alpha-quartz BeF2 (P3121), B substituting for Be, 1 in 9
functional: DFT (LDA)
calculated largest gap near EF: 7.487 eV
calculated energy of the lowest unoccupied state relative to the highest occupied state: 0.000 eV

orthorhombic CuBiSCl2 (Cmcm, No. 63), neutral Bi_i, calculated in a cell of 30 atoms
functional: PBE+D3(BJ)
remark: doubtful
net spin magnetic moment per cell: 0.271 μB
largest on-site spin moment: 0.069 μB

monoclinic ScAlN2 (010) (C2/m, No. 12), 6.0 Å slab
functional: DFT-PBEsol
calculated Eg (direct): 1.230 eV

rhombohedral Hg2PBr (R3m, No. 160), sheet, 1-layer
functional: PBE+D3(BJ)
mean NN distance: 2.578 Å
thickness between the outermost atoms: 4.024 Å
length of lattice vector a: 4.338 Å

tetragonal HfSnTe4 (I-4, No. 82), neutral V_Sn, 30-atom supercell at -1.2% equibiaxial strain parallel to (001), pure elements as reservoirs
functional: BLYP
defect formation energy: 1.31 eV

VCr (Pm-3m), Ni substituting for Cr, 1 in 16
functional: PW91
density of electronic states g(E) within roughly 0.4 eV on either side of the Fermi level: 0.860 states/eV per atom

tetragonal WSi2 (110) (I4/mmm, No. 139), 4.5 Å slab
functional: DFT (LDA)
mean NN distance: 2.517 Å
separation of the film's two opposite outermost atomic planes: 2.432 Å
smallest interatomic separation: 2.517 Å

rutile-type SiO2 (001), 6.7 Å slab
functional: PW91
remark: doubtful: it includes the strain energy of another functional's geometry
surface energy γ: 2.69 J/m2
experiment: SiO2 (phase not stated): mean surface energy = 0.287 J/m²

SnPbGe2 (P3m1), (11-20) surface, 8.9 Å film
functional: DFT-PBE
mean NN distance: 2.702 Å
separation of the film's two opposite outermost atomic planes: 7.369 Å
smallest interatomic separation: 2.662 Å

Au (Im-3m)
functional: DFT-PBE
average volume per atom: 18.3 Å3/atom
experiment: Au (Fm-3m): volume = 16.88 Å³/atom (293 K, diffraction)

RuO2 (P42/mnm)
functional: r²SCAN+rVV10
density of electronic states g(E) within roughly 0.2 eV on either side of the Fermi level: 0.514 states/eV per atom

monoclinic TiV3O8 (C2/m, No. 12)
functional: RPBE
remark: doubtful: it includes the strain energy of another functional's geometry
formation enthalpy: -2.31 eV atom⁻¹

tetragonal PdPb2 (I4/mcm, No. 140)
functional: DFT-r2SCAN
density of electronic states g(E) within roughly 0.2 eV on either side of the Fermi level: 0.466 states/eV per atom

L10 PtMn
functional: SevenNet-l3i5 (machine-learned potential)
average volume per atom: 15.2 Å3/atom
experiment: volume = 13.79 Å³/atom (diffraction)

rhombohedral Ge9Sn (R3m, No. 160), neutral V_Ge (site 4 of 9), calculated in a cell of 30 atoms
functional: PW91
density of electronic states g(E) within roughly 0.4 eV on either side of the Fermi level: 0.236 states/eV per atom

SnS2, P_S in a sheet, 1 of 24 replaced
functional: DFT-PBEsol
remark: doubtful
ionization energy: 6.44 eV

trigonal TiTaAlC (P-3m1, No. 164), Ga_Al, 1 of 8 replaced
functional: optB86b-vdW
density of electronic states g(E) within roughly 0.4 eV on either side of the Fermi level: 0.330 states/eV per atom

rhombohedral Mg2TiGeO6 (R3, No. 146), neutral Ti_Ge, calculated in a cell of 40 atoms
functional: DFT-PBEsol
mean outward NN displacement Δr around the defect: 0.039 Å
maximum host-atom displacement: 0.061 Å

orthorhombic CaMgTi4O8 (Amm2, No. 38)
functional: TPSS
remark: doubtful: it includes the strain energy of another functional's geometry
excess enthalpy over a mechanical mixture of Cmcm CaTi2O4 and Cmcm MgTi2O4: 10.32 meV per atom

Cd8S4Se3Te (Pm), neutral Te-on-Cd antisite (site 3 of 8), 32-atom cell, from the pure elements
functional: PET-OMat-S (machine-learned potential)
defect formation energy: 2.72 eV

monoclinic ZrPtSe4 (P2/m, No. 10)
functional: PET-OMat-S (machine-learned potential)
remark: doubtful: it includes the strain energy of another functional's geometry
formation enthalpy: -0.75 eV atom⁻¹

orthorhombic SnGeO4 (Cmmm, No. 65)
functional: DFT (LDA)
calculated band gap: 0.36 eV

cubic SrPbTi2O6 (Fm-3m, No. 225)
functional: DFT-PBE
compression modulus: 171 GPa

rhombohedral MgPb (11-20) (R-3m, No. 166), 8.9 Å slab
functional: DFT-r2SCAN
E_vac − EF: 3.75 eV

monoclinic Pd3Pt3Si2Ge (Pm, No. 6)
functional: DFT-PBEsol
D_calc: 13.23 g/cm^3
mean NN distance: 2.471 Å
length of lattice vector a: 6.486 Å
length of lattice vector b: 3.546 Å
c-axis length: 6.486 Å
angle between the a and c axes of the conventional cell: 119.6 °

LuN (Fm-3m)
functional: DFT-PBE
average volume per atom: 13.3 Å3/atom
experiment: volume = 13.53 Å³/atom (diffraction)

InSbSe3, sheet
functional: DFT-PBEsol
density of electronic states g(E) within roughly 0.4 eV on either side of the Fermi level: 0.200 states/eV per atom

tetragonal InBi (P4/nmm, No. 129), Sn_Bi, doped with 6.25% tin
functional: DFT-PBEsol
density of electronic states g(E) within roughly 0.4 eV on either side of the Fermi level: 0.382 states/eV per atom

trigonal SnGe (10-10) (P-3m1, No. 164), film thickness: 3.8 Å, termination: H
functional: DFT-PBE
E_vac − E_CBM: 4.21 eV

wurtzite BeTe (P63mc, No. 186)
functional: DFT-PBEsol
calculated largest gap near EF: 2.110 eV
calculated energy of the lowest unoccupied state relative to the highest occupied state: 2.110 eV
experiment: BeTe (zinc blende, F-43m): band gap = 2.8 eV (300 K, indirect, optical reflection)

hexagonal ZrSiC2 (11-20) (P63mc, No. 186), 4.9 Å slab
functional: DFT-PBEsol
E_vac − EF: 3.56 eV

ScGaAl2N4 (Cm), (010) surface, 6.5 Å film
functional: MACE-MPA-0 (machine-learned potential)
surface energy γ: 1.55 J/m2